Simulation summary

* MgSc₂Ge₂(101) slab (space group P4/mbm), d_slab = 12.0 Å: N12 work function Φ 3.21 eV
* Nb8RuAl3C4 (space group Imm2), neutral C vacancy (site 2 of 2), 32-atom cell: r²SCAN+SOC electronic DOS in a window of about ±0.4 eV centered on the Fermi energy 0.477 states/eV per atom
* cadmium metastannate (CdSnO₃) (space group R3c), neutral interstitial F, periodic cell with 40 atoms: PBEsol+D3(BJ) (remark: doubtful) calculated largest energy gap near the Fermi level 0.422 eV; vs experiment: undoped CdSnO3 (Pnma): band gap = 3.0 eV (powder)
* Ni3Te2Se4 (space group C2/m), (110) surface, 14.4 Å film: SOGGA electronic DOS in a window of about ±0.2 eV centered on the Fermi energy 0.649 states/eV per atom
* Y₃PSbAs (space group C2/m): r²SCAN average distance d_avg from Sb to the 6 nearest atoms 3.024 Å, average distance d_avg from As to the 6 nearest atoms 2.958 Å
* Co₂Cu₂Al(001) slab (space group I4/mmm), d_slab = 21.3 Å: GGA-PBEsol mean NN distance 2.431 Å, slab thickness between the outermost nuclei 19.89 Å, minimum atomic pair distance r_min 2.429 Å
* PtAu₃ (space group Pmmm): HSE electronic DOS in a window of about ±0.4 eV centered on the Fermi energy 0.285 states/eV per atom
* silver tetraiodozincate (Ag₂ZnI₄) (space group Pmn2₁), Cd dopant on a Zn site, 1/4 substitution: r²SCAN+D4 substitution energy E_sub -0.02 eV
* YGe2NbO6 (space group Amm2), (010) surface, 9.3 Å film: HSE E_vac − E_CBM 3.08 eV
* thorium tetrachloride (ThCl₄) (space group I4₁/a), (100) face, d_slab = 9.7 Å: r²SCAN surface energy γ 0.16 J m-2
* ZrTaAlC (space group P63mc), O substituting for C, 25% O: WC electronic DOS in a window of about ±0.4 eV centered on the Fermi energy 0.329 states/eV per atom
* Ba2SnBi2 (space group P4/mbm), neutral Sn vacancy, 30-atom cell: HSE electronic DOS in a window of about ±0.4 eV centered on the Fermi energy 0.344 states/eV per atom
* Ag₃AuIn₄O₈ (space group R3̄m): GGA-PBEsol incompressibility 126 GPa
* TaMoS₃Se (space group Pmc2₁): r²SCAN+D3(BJ) formation energy -1.09 eV/atom
* GaAlAsSb (space group P1), neutral As on the Al site (site 1 of 3), periodic cell with 36 atoms: evGW@r²SCAN (remark: doubtful: the step to a band edge, which was taken from another method's bands, may not hold here) calculated largest energy gap near the Fermi level 0.562 eV, calculated energy separation between the highest filled and lowest empty states 0.562 eV
* Sc2Pt4Zn3 (space group C2/m): GGA-PBEsol formation energy -0.85 eV/atom